ZrSiC2 (space group P3m1, trigonal), at a pressure of 9 GPa / DFT-LDA / calculated electronic band gap: 0.00 eV
AgErOS (space group I-4m2, tetragonal) / HSE06 hybrid DFT / calculated electronic band gap: 0.00 eV
ordered YScAl0.5In0.5N3 (space group P2/m, monoclinic) / B3LYP / calculated minimum direct energy gap: 2.427 eV
LuS (space group P6_3/mmc, hexagonal) / PET-MAD-S 1.6 (machine-learned potential) / volume: 19.9 A^3/atom; vs measured: LuS (Fm-3m): volume 18.85 Å³/atom (diffraction)